Within rev-vdW-DF2//r²SCAN+rVV10, the etch step *WBr2 + *Br → WBr3(g) (the W is an adatom, and takes Br from the terrace) on W(110) with a terrace Br density of 0.9 per nm² (1.13 nm² cell) (remark: not checked against measurements) is found to have a reaction energy (to the adsorbed products, before desorption) of 1.06 eV.
Within HSE06 + one-dimensional multiphonon theory, a rhodium-on-hafnium substitution ($\mathrm{Rh_{Hf}}$) in monoclinic HfO$_2$ (P2$_1$/c, no. 14) (net spin 1 μB at charge -4 and 0 μB at charge -5) (remark: one charge is never the lowest (negative U); the repulsion is overstated; such values missed their lab check badly, and real capture can be far faster) is found to have a direct multiphonon capture cross-section at 300 K (electron capture at charge -4) of 1.5e-23 cm², a direct multiphonon capture cross-section at 450 K (electron capture at charge -4) of 2.6e-22 cm², a direct multiphonon capture coefficient at 300 K (electron capture at charge -4) of 1.4e-16 cm³/s and an activation energy of the capture cross-section near 300 K (electron capture at charge -4) of 0.20 eV.
An In atom (neighbours O at 2.05, 2.05, 2.08 and 2.08 Å; nearest metal In at 3.38 Å; 2.23 Å from the defect) at an O vacancy (charge +2; the missing O was bonded to 3 In and 1 Ga; nearest metals In at 2.2 Å, Ga at 2.3 Å, In at 2.3 Å, In at 2.8 Å and Ga at 3.1 Å) in amorphous In-Ga oxide (In:Ga = 3:1) was studied in HSE06 ΔSCF on r²SCAN geometries (remark: not checked against measurements; a learned potential made the glass; without the cell's charged background, about 0.2 eV higher per unit of positive charge), where its core-level In 3d binding-energy shift (relative to its element's mean in the defect-free film) equals 0.50 eV.
Pd$_2$Be (I4/mmm, no. 139) was studied in PBEsol, where its lattice constant a equals 2.7384 Å and its lattice constant c equals 9.7072 Å. Experimentally, it has a = 2.75, c = 9.715 Å (295 K, powder X-ray diffraction).
Tetrakis(tert-butoxo)hafnium adsorbed on a full inhibitor layer of bis(dimethylamino)dimethylsilane (bound by SiMe2(NMe2)2 → SiC6H17N2* + ½ H2; 1.9 per nm²) on bare Ru(0001) (1.57 nm² cell, gas at 10 Pa) was studied in transition-state theory on optB88-vdW//r²SCAN+rVV10 (remark: not checked against measurements; with estimated vibrations), where its log10 of the equilibrium fractional coverage by the intact molecule, ignoring reactions (250 °C) equals -6.3.
The reaction O-H* + AlMe2(OiPr) → O-AlMe(OiPr)* + CH4 (AlMe2(OiPr) = isopropoxodimethylaluminium) at a full inhibitor layer of aniline (bound by aniline + OH* → C6H6N* + H2O; 4.5 per nm²) on amorphous Al$_2$O$_3$ film surface with an areal OH density of 7.2/nm² (1.11 nm² cell, gas at 10 Pa) was studied in transition-state theory on HSE06-D3(BJ)//r²SCAN+rVV10 (remark: not checked against measurements; one patch of a glass that a learned potential made; the slab has a lower form; with estimated vibrations), where its Arrhenius activation energy of the reaction from the adsorbed state (250 °C) equals 1.23 eV, its log10 of the rate constant of the reaction from the adsorbed state in s⁻¹ (250 °C) equals -3.5 and its log10 of the reaction probability per collision (250 °C) equals -16.8.
Within rev-vdW-DF2//r²SCAN+rVV10, the reaction O-H* + hexyne → O-(hexyne·H)* (hexyne = 3-hexyne) on amorphous WO$_3$ slab with a surface OH density of 4.1 per nm², modeling the native oxide on tungsten (1.46 nm² cell) (remark: not checked against measurements; one patch of a glass that a learned potential made) is found to have a reaction energy (from the separated reactants to the adsorbed products, with the surface annealed) of -1.70 eV.
Within RPBE ΔSCF on r²SCAN+rVV10 geometries, a surface Si atom (bonded to 4 Ni and Si, and to C of the adsorbate; 0.1 Å above the adsorbate-free surface's top heavy atom; one of 2 alike) beside intact adsorbed hexafluorobutadiene on bare NiSi(010), in the setting Pnma, whose b is the shortest axis (coverage 0.89 per nm²) (remark: its lab check passed, but had no case like this; the thin slab distorts; the surface is metastable, as it has a lower form; at best metastable, as a reacted form is lower) is found to have a core-level Si 2p3/2 binding energy (from the Fermi level, calibrated to one measured line) of 99.37 eV and a core-level Si 2p3/2 binding-energy shift (relative to the substrate's own line) of -0.31 eV.